Simulation summary

Q: What does rMGGAC give for BiSrAsO₆ (space group P312) (-1.2% biaxial strain in the (0001) plane)?
A: The theoretical min. direct gap is 3.144 eV.

Task: estimate the HSE result for ZnSr₂O₂Cl₂ (space group C2/m).
Answer: theoretical min. direct gap 5.635 eV

Q: What does HSE06+D3 give for AgNCO (space group P2₁/m) (-3% uniaxial strain along [100])?
A: The theoretical min. direct gap is 4.687 eV.

Experimentally, Al0.5In0.5N (alloy, wurtzite, P63mc) has an optical gap of 2.56 eV (film, sputtered on sapphire, degenerate n-type 10^20-10^21 cm-3, Burstein-Moss shifted).
Q: What does r²SCANh give for InAlN₂ (space group P4̄m2)?
A: The theoretical min. direct gap is 2.192 eV.

Q: What does HSE give for Al₄GeSiO₁₀ (space group Amm2)?
A: The theoretical min. direct gap is 6.422 eV.

Measurements on Sc2S3 (Fddd) find a band gap of 2.8 eV.
Q: What does LDA give for Sc2S3 (space group Fddd)?
A: The theoretical min. direct gap is 0.889 eV.

In the lab, ZnCd3O4 (alloy, Fm-3m) shows an optical gap of 2.8 eV.
Task: estimate the HSE result for ZnCd₃O₄ (space group P4̄3m).
Answer: theoretical min. direct gap 1.224 eV

Q: What does r²SCAN+SOC give for Zn5STe4 (space group R3m) (+3.38% shear strain between [11-20] and [0001])?
A: The theoretical min. direct gap is 0.681 eV.

Q: What does HISS give for Ga4N2PAs (space group P-42m)?
A: The theoretical min. direct gap is 0.325 eV.

Q: What does HSE give for sinoite (Si₂N₂O) (-1.5% uniaxial strain along [001])?
A: The theoretical min. direct gap is 6.665 eV.

Q: What does GW (G0W0 from r²SCAN) give for ZrPbO₃ (space group Ima2)?
A: The theoretical min. direct gap is 2.849 eV.

Task: estimate the MS1 result for AlInB₂N₄ (space group Pm) (-2.25% uniaxial strain along [001], other dimensions held).
Answer: theoretical min. direct gap 2.608 eV